SiBiTe3 [R-3] was studied in DFT (LDA), where its hole mass (harmonic mean over directions) equals 0.261 m_e, its shear modulus (Hill average) equals 15.46 GPa, its Young's modulus (Hill average) equals 39.11 GPa, its elastic constant C11 equals 67.56 GPa and its elastic constant C12 equals 21.75 GPa. Within DFT-r2SCAN, GePb10C [P3m1] is found to have an energy of formation of 0.5 eV/atom. Within mBJ, GaMn2LiO4 [I-42m] (remark: not the ground state) is found to have a net moment of 1.2 μB/atom. Al5ScN6 [P3m1] ((0001)-plane biaxial strain: -1.5%) was studied in DFT-r2SCAN, where its lattice constant a equals 3.115 Å, its lattice constant c equals 15.43 Å, its density equals 3.381 g/cm³, its mean distance to the nearest neighbour equals 1.899 Å, its shortest distance from Al to its first shell of neighbours equals 1.879 Å and its longest distance from Al to its first shell of neighbours equals 1.897 Å. Within optB88-vdW, rhombohedral TiBaO3 (+1.5% axial strain in the [11-20] direction) is found to have a volume of 13 Å³/atom. Measurements on unstrained TiBaO3 (R3m) find a volume of 12.85 Å³/atom (diffraction). Within rigid-ion Morse (force field), Al2O3 [R3m] ((0001)-plane biaxial strain: +3%) is found to have a volume of 9 Å³/atom. In the lab, unstrained Al2O3 (R-3c) shows a volume of 8.47 Å³/atom (300 K, diffraction). GaCoMg [I4mm] was studied in DFT-HSE06 (remark: doubtful), where its lowest optical phonon at the zone centre (negative if imaginary) equals 182.3 cm⁻¹. Within DFT-r2SCAN, Ga2CuAuO4 [P-6m2] is found to have a mean electron mass of 0.46 m_e.